Computed values

1. NaLuTe₂ (R3̄m): r2SCAN+rVV10 (remark: doubtful: it includes the strain energy of another functional's geometry) enthalpy of formation -1.50 eV per atom
2. MgCd₂S₃ (Immm), +1.5% shear strain between [010] and [001]: HSE calculated direct gap Eg,dir 1.699 eV
3. In6BiSbTe4 (C2/m): SevenNet-l3i5 (machine-learned potential) enthalpy of formation -0.19 eV per atom
4. Sb₂Te₂SeS (P1̄): r²SCAN (remark: doubtful: this method may have relaxed the cell to another structure than the given one) calculated energy band gap 0.76 eV
5. Sr₃AsIBr₂ (P4/mmm): HSE calculated energy band gap 2.04 eV
6. AgGaSTe (I2₁2₁2₁): PET-OMAD-S (machine-learned potential) enthalpy of formation -0.34 eV per atom
7. AlGa₂PO₇ (Cm): DFT-LDA enthalpy of formation -2.53 eV per atom
8. Ni4AuCuSn2 (Amm2): HSE calculated energy band gap 0.00 eV
9. LaLuNb₂S₈ (I4̄): r²SCAN (remark: doubtful: the cell and its end members may not have kept one structure) energy of mixing ΔE_mix (reference states: LaNbS₄ and LuNbS₄, both in space group I41/a) 10.41 meV per atom
10. RuCuAl₂ (R3m): r²SCAN electronic density of states near the Fermi level (within about 0.2 eV) 0.472 states/eV per atom, intraband plasma frequency ωp (isotropic average) 5.534 eV, bare in-plane plasma frequency ωp,ab 4.996 eV, Drude plasma frequency for light polarized along c 6.477 eV, direction-averaged ρλ 9.954 10⁻¹⁶ Ω m², ρλ figure of merit for basal-plane transport 10.99 10⁻¹⁶ Ω m²
11. NaMoCl₆ (R3̄), +3% uniaxial strain along [0001]: GGA-PBEsol lowest ω_opt(Γ) (< 0 if imaginary) 52.59 cm-1
12. Zr₂BC (Amm2): r²SCAN ρ 6.696 g/cm3, mean nearest-neighbour distance 2.154 Å, length of lattice vector a 3.117 Å, cell length b 3.502 Å, c-axis lattice parameter 9.325 Å, average distance from the Zr site to its 7 nearest neighbors 2.554 Å
13. Rh₃PtGa₂ (P2/m): SevenNet-l3i5 (machine-learned potential) (remark: without LO-TO splitting) ω_max(Γ) 230 cm-1
14. Ga8Sb7As (F-43m): GGA-PBEsol κl,avg (300 K) 19.84 W/(m·K), average lattice thermal conductivity of the isotopically pure crystal at 300 K 20.16 W/(m·K)
15. CaMnRhP2 (I-4m2), +1% uniaxial strain along [100], other dimensions held: MACE-MPA-0 (machine-learned potential) strain energy 1.028 meV per atom, uniaxial stress (+ tensile, − compressive) 2.083 GPa
16. Sc₂RuP (Amm2): r²SCAN volume 17.5 A^3/atom
17. Ag2SiS3 (Cc): HSE Debye temperature ΘD from the average sound velocity 233.5 K
18. Na₂TlBiI₃Br₃ (P1): r²SCAN ρ 4.678 g/cm3, mean nearest-neighbour distance 2.992 Å, length of lattice vector a 7.738 Å, cell length b 7.830 Å, c-axis lattice parameter 8.493 Å, average nearest-neighbor distance around I (CN = 4) 3.235 Å
19. Ge₃S₄Se₂ (P3m1): PBEsol+SOC calculated energy band gap 0.00 eV
20. MgGeO₃ (C2/m), on the lattice of MgSiO3: HSE calculated direct gap Eg,dir 5.221 eV [expt.: unstrained MgGeO3 (Pbca): optical gap = 5.68 eV (polycrystal, 295 K, diffuse reflectance)]
21. gamma-GaSe (R3m), +2% uniaxial strain along [1-100]: HSE06+D3 (remark: without LO-TO splitting) ω_max(Γ) 310 cm-1 [expt.: unstrained GaSe (γ, R3m): highest zone-centre phonon = 307.4 cm⁻¹ (single crystal, 298 K, A1 mode, Raman scattering)]
22. CdAl₄P₄Te (R3m), +1% uniaxial strain along [11-20]: HSE calculated energy band gap 0.83 eV
23. Ba₂YAg₅S₆ (C2/m): HSE calculated energy band gap 2.09 eV
24. KLaTi₂O₆ (C2/m), +2% uniaxial strain along [010]: r2SCAN+D3(BJ)-ATM strain energy 3.221 meV per atom, uniaxial stress (+ tensile, − compressive) 3.071 GPa